First-principles data

| compound | space group | system | functional | remark | result | expt. |
|---|---|---|---|---|---|---|
| tetragonal Ni4GaAl3 | No. 123 | - | GGA-PBEsol | - | V/N 12 Å^3/atom | - |
| PdAgCuBi | P3m1 | - | RPBE | - | electronic density of states near the Fermi level (within about 0.2 eV) 0.377 states/eV per atom | - |
| zinc-blende BP | F-43m | -2.4% biaxial strain in the (110) plane | PBE0 | - | computed minimum direct band gap 4.736 eV | BP (F-43m): smallest direct gap 4.25 eV (film, photo- and electroreflectance) |
| BaTiTe3 | P63/mmc | - | GGA-PBE | - | V/N 32 Å^3/atom | - |
| Si5C3Ge2 | R3m | - | PET-OMAD-S (machine-learned potential) | - | VRH shear modulus G 56.28 GPa; polycrystalline Young's modulus (Hill) 146.8 GPa; elastic tensor component C11 174.8 GPa; elastic tensor component C12 64.63 GPa; elastic tensor component C13 108.2 GPa; elastic tensor component C33 266.3 GPa | - |
| AlF3 | Pm-3m | -1% biaxial strain in the (001) plane | r2SCAN+D3(BJ) | - | total energy per atom referenced to zero strain 3.366 meV/atom; ⟨σ∥⟩ (tension positive) -3.679 GPa | - |
| triclinic Cd3Br4Cl2 | No. 2 | -2.4% biaxial strain in the (100) plane | PBE0@PBE | - | computed minimum direct band gap 5.066 eV | - |
| TlMnF3 | Pm-3m | +2.25% uniaxial strain along [001] | PET-OMat-S (machine-learned potential) | - | total energy per atom referenced to zero strain 1.816 meV/atom; stress along the uniaxial loading direction (positive for tension) 1.558 GPa | - |
| PtAu | R-3m | - | EAM (force field) | - | elastic tensor component C44 36.83 GPa; ν_VRH 0.424; polycrystalline longitudinal sound velocity 3.559 km s⁻¹; transverse acoustic velocity vT in polycrystalline form 1.290 km s⁻¹; elastic Debye temperature θD 173.3 K | - |
| cubic Ca3BaO | No. 221 | - | GGA-PBEsol | - | V/N 29 Å^3/atom | - |
| cubic perovskite rubidium calcium fluoride | - | - | LDA+U | - | V/N 17 Å^3/atom | volume 17.56 Å³/atom (diffraction) |
| orthorhombic Pt5PdGe2Si | No. 38 | +3% uniaxial strain along [010], other dimensions held | GGA-PBEsol | - | electronic density of states near the Fermi level (within about 0.2 eV) 0.224 states/eV per atom; total energy per atom referenced to zero strain 10.93 meV/atom; stress along the uniaxial loading direction (positive for tension) 7.657 GPa | - |
| trigonal CdZnO2 | No. 156 | +0.5% biaxial strain in the (0001) plane | GGA-PBE | without LO-TO splitting | top zone-centre optical mode 504 cm^-1 | - |
| Cs5Cl4I | P4/mmm | - | GW (G₀W₀@PBE) | - | computed bandgap 6.3 eV | - |
| orthorhombic Pt3PdSi2 | No. 38 | -2% biaxial strain in the (010) plane | GGA-PBEsol | - | cell parameter a 7.024 angstrom; lattice parameter b 11.47 angstrom; c 6.302 angstrom; volumetric mass density 14.67 g/cm3; mean nearest-neighbour distance 2.418 angstrom; minimum first-shell coordination distance d_min of Pd 2.454 angstrom | - |
| RuNi | P4/mmm | - | revPBE | - | formation energy from the elements 0.2 eV/atom | - |
| trigonal CrMnTe2 | No. 164 | - | DFT-LDA | - | magnetic moment 1.7 μB per atom | - |
| trigonal TaNbMoP3 | No. 156 | - | GGA-PBEsol | - | cell parameter a 3.261 angstrom; c 9.801 angstrom; volumetric mass density 8.512 g/cm3; mean nearest-neighbour distance 2.482 angstrom | - |
| monoclinic TaVSe5 | No. 12 | - | PBE+U | - | magnetic moment 0.2 μB per atom | - |
| cubic gold | No. 225 | - | r2SCAN+SOC | - | electronic density of states near the Fermi level (within about 0.2 eV) 0.280 states/eV per atom; ⟨vF⟩ 13.63 10⁵ m/s | - |
| monoclinic Sn2OF2 | No. 12 | - | GW (G₀W₀@PBE) | doubtful: the k-points may have missed a band edge, or a crossing of bands | computed bandgap 3.6 eV | - |
| ZrTiSiGe | Pm | at 12 GPa | GGA-PBE | - | electronic density of states near the Fermi level (within about 0.2 eV) 0.471 states/eV per atom | - |
| tetragonal MnFePt6 | No. 123 | - | GGA-PBE | - | V/N 15 Å^3/atom | - |
| orthorhombic Cu3Se2 | No. 35 | -2.4% biaxial strain in the (001) plane | GGA-PBE | doubtful: it relaxed to a cell whose proportions differ from the given one's by over 8% | electronic density of states near the Fermi level (within about 0.2 eV) 0.818 states/eV per atom; total energy per atom referenced to zero strain 4.348 meV/atom; ⟨σ∥⟩ (tension positive) -1.629 GPa | - |